DFT results

- Mn5Zn (Cmmm): PBEsol+DMFT calculated E$_{g}$ 0.00 eV
- La$_{2}$Fe$_{17}$ (R-3m), +2% (0001) biaxial strain, out-of-plane dimension fixed: GGA-PBEsol total magnetic moment per atom 1.84 Bohr magnetons per atom
- Ba3Sc2Bi4 (C2/m), +1.5% biaxial strain in the (100) plane: GGA-PBEsol cell volume per atom 38.2 Å^3/atom
- C10H8Cl2F2N2Pt (P-1), at 1.5 GPa: r2SCAN+D3(BJ)-ATM+SOC (remark: doubtful) hole effective mass m$_{h}$* harmonically averaged over directions 9.282 m_0
- Mn$_{4}$Ir$_{2}$Co (R-3m): r²SCAN density 10.67 g cm⁻³, nearest-neighbor distance averaged over all atoms 2.539 Å, unit cell dimension a 4.195 Å, lattice constant c 20.32 Å, mean distance between the Mn site and its first-shell neighbors 2.687 Å
- Mo$_{3}$Ru$_{4}$Zn (R-3m): HSE N(E) within ~0.2 eV of E$_{F}$ 0.743 states/eV per atom
- CuInHf$_{2}$O$_{6}$ (R3): MACE-MPA-0 (machine-learned potential) incompressibility 140 GPa
- HfSnPt$_{2}$S$_{8}$ (P2/m), constrained to the TiSnPt$_{2}$S$_{8}$ lattice: HSE (remark: doubtful) calculated E$_{g}$ 0.65 eV
- C15 NbCo2 (Fd-3m), +1.5% uniaxial strain along [001]: r²SCAN N(E) within ~0.2 eV of E$_{F}$ 1.484 states/eV per atom, energy difference ΔE with respect to the unstrained lattice 2.366 meV per atom, uniaxial tensile stress (negative in compression) 4.083 GPa
- Zr$_{3}$TiTe$_{8}$ (C2/m): r2SCAN+rVV10 (remark: doubtful: it includes the strain energy of another functional's geometry) formation energy per atom -0.99 eV per atom
- CuTiNS (R-3m), at 4 GPa: r²SCAN unit cell dimension a 3.471 Å, lattice constant c 28.61 Å, density 5.255 g cm⁻³, nearest-neighbor distance averaged over all atoms 2.124 Å, minimum first-shell distance around Ti 1.980 Å, largest Ti–ligand distance in the first coordination shell 2.033 Å
- WNiAl (Cmmm): SG4 calculated E$_{g}$ 0.00 eV
- Hf$_{4}$Si$_{2}$GeZn (P-6m2): r²SCAN cell volume per atom 19.7 Å^3/atom
- Ca$_{3}$GeO$_{5}$ (P-43m), -0.5% isotropic strain within the (001) plane: vdW-DF2 cell volume per atom 15.3 Å^3/atom
- BiAlB$_{2}$O$_{6}$ (C2): LDA (remark: doubtful) hole effective mass m$_{h}$* harmonically averaged over directions 1.922 m_0
- Sr$_{2}$RuAlS$_{6}$ (Fm-3m): PBEsol+DMFT maximum dynamically screened moment of a d shell in the paramagnetic state 0.483 μB, instantaneous d-shell moment (maximum over sites) 1.544 μB, quasiparticle mass enhancement 1/Z 1.169
- Cs4Ca4AsPSb2 (Aem2), at 4.5 GPa: r²SCAN hole effective mass m$_{h}$* harmonically averaged over directions 1.556 m_0
- SeO (Ama2): LDA CBM effective mass 0.27 m_0
- Ca$_{2}$CdPBi (Cmc2$_{1}$), uniaxial strain ε = -1.5% along [100]: HSE cell volume per atom 27.0 Å^3/atom
- Mn$_{5}$Pt (C2/m): GGA-PBEsol (remark: doubtful) lowest zone-center optical phonon frequency (negative if imaginary) 142.0 1/cm
- AuSn$_{4}$ (I4$_{1}$/a): r²SCAN formation energy per atom 0.07 eV per atom [measured: AuSn4 (η, Aea2): formation enthalpy -38.7 kJ/mol (273 K)]
- Fe$_{3}$Ni$_{5}$ (P4/mmm), pressurized to 6 GPa: EAM (force field) cell volume per atom 10.2 Å^3/atom
- marcasite FeS2 (Pnnm): r²SCAN calculated min. direct gap 1.672 eV
- BaMgSi (P6$_{3}$/mmc): r²SCAN (remark: without LO-TO splitting) maximum zone-center phonon frequency (no LO-TO splitting) 303 1/cm
- ZrP2O6H2 (P-3m1): r2SCANh calculated E$_{g}$ 5.91 eV
- BaPbAu$_{2}$As$_{2}$ (P-3m1), +1.6% (11-20) biaxial strain, out-of-plane dimension fixed: r²SCAN nearest-neighbor distance averaged over all atoms 2.865 Å, minimum first-shell distance around Au 2.620 Å, largest Au–ligand distance in the first coordination shell 2.625 Å
- MgPd$_{3}$ (Pmmn): r²SCAN N(E) within ~0.2 eV of E$_{F}$ 0.681 states/eV per atom
- GeAs$_{4}$STe$_{6}$ (P-3m1), +0.5% isotropic strain within the (0001) plane: HSE calculated min. direct gap 0.597 eV
- Ca$_{2}$CrVO$_{6}$ (C2/m), constrained to the Ca$_{2}$CrTaO$_{6}$ lattice: r²SCAN largest atomic spin magnetic moment 2.722 μB
- Al$_{4}$As$_{3}$Sb (I-42m): GGA-PBEsol hole effective mass m$_{h}$* harmonically averaged over directions 0.209 m_0, G$_{Hill}$ 36.08 GPa, Hill Young's modulus E$_{H}$ 91.64 GPa, maximum zone-centre vibrational frequency of the computational cell 370.9 1/cm, median ħω of optical transitions 3.967 eV, configurational energy (P-4m2 ordering taken as zero) -1.810 meV per atom
- orthorhombic zirconium(IV) nitride: GGA-PBEsol cell volume per atom 12.1 Å^3/atom [measured: Zr3N4 (I-43d): volume 10.94 Å³/atom (diffraction)]
- Mg$_{2}$CdZn$_{4}$O$_{7}$ (R3m), ε = -4.5% along [0001], all other strain components zero: GGA-PBEsol hole effective mass m$_{h}$* harmonically averaged over directions 0.553 m_0, energy difference ΔE with respect to the unstrained lattice 18.64 meV per atom, uniaxial tensile stress (negative in compression) -10.37 GPa